SnO2 (P3221), at 4 GPa | PET-MAD-S 1.6 (machine-learned potential) | V/N: 13.8 A^3/atom; vs experiment: SnO2 (P42/mnm) at ambient pressure: volume 11.92 Å³/atom (diffraction)
orthorhombic S$_2$SeZn$_3$ (C222, #21), +1.2% uniaxial strain along [010] | PET-MAD-S 1.6+D3(BJ) (machine-learned potential) | V/N: 18.4 A^3/atom